DFT results

Crystal & Space group & Case & Theory & Result & experiment \\
\hline
HfPtS4 & - & sheet & PBEsol & conduction band minimum below the vacuum level 4.84 eV & - \\
H2ZnO2 & P-3m1 & - & revPBE+D3(BJ) & computed band-gap energy 2.73 eV & - \\
Ge$_3$Si$_3$C$_2$ & P3m1 & - & GFN1-xTB (tight binding) & N(E) within ~0.4 eV of E$_F$ 0.169 states/eV per atom & - \\
germanium phosphide & C2/m & isolated sheet, 1L & PBE+D3(BJ) & nearest-neighbor distance averaged over all atoms 2.351 Å; vertical distance between the top and bottom atoms 4.962 Å; unit cell dimension a 3.630 Å; lattice constant b 21.16 Å & - \\
Ge$_3$Si$_3$N$_8$ & R$\bar{3}$m & - & PBEsol & unit cell dimension a 5.653 Å; unit-cell edge length c 13.84 Å & - \\
Ti$_4$PbCaBa$_2$O$_{12}$ & I4/mmm & - & MACE-MPA-0 (machine-learned potential) & V/N 12.6 A^3/atom & - \\
GaAlCu$_2$O$_4$(11$\bar{2}$0) & P$\bar{3}$m1 & 7.4 Å thick layer & PBE+D3(BJ) & computed band-gap energy 0.97 eV & bulk CuAl0.5Ga0.5O2 (alloy, R-3m): band gap = 2.84 eV (optical absorption) \\
dinickel silicide(010) & Pnma & 5.6 Å thick layer & PBEsol & nearest-neighbor distance averaged over all atoms 2.285 Å; distance between the top and bottom atomic planes of the slab 3.849 Å; shortest interatomic distance d$_{min}$ 2.259 Å & - \\
Hf$_2$SSe$_3$ & P$\bar{3}$m1 & - & r2SCAN+D3(BJ) & computed widest gap in the density of states around E$_F$ 0.868 eV; computed energy gap between occupied and unoccupied states 0.868 eV & Hf2SSe3 (alloy, P-3m1): band gap = 1.35 eV (300 K, optical absorption edge) \\
LaFeO3 & Pm-3m & - & LDA & C$_{44}$ 96.46 GPa; maximum site-projected spin moment 2.068 μB; Poisson's ratio (Hill) 0.303; v$_L$ (polycrystal) 6.812 km/s; isotropic aggregate V$_S$ 3.619 km/s; elastic Debye temperature θ$_D$ 547.3 K & LaFeO3 (orthorhombic perovskite, Pnma): ordered moment = 4.4 μB (for Fe, neutron diffraction) \\
m-hafnium oxide & - & - & rev-vdW-DF2 & computed widest gap in the density of states around E$_F$ 4.005 eV; computed energy gap between occupied and unoccupied states 4.005 eV & band gap = 5.9 eV \\
L21 Co$_2$FeGe(110) & - & 8.0 Å thick layer & PBEsol & nearest-neighbor distance averaged over all atoms 2.389 Å; distance between the top and bottom atomic planes of the slab 6.290 Å; shortest interatomic distance d$_{min}$ 2.337 Å & - \\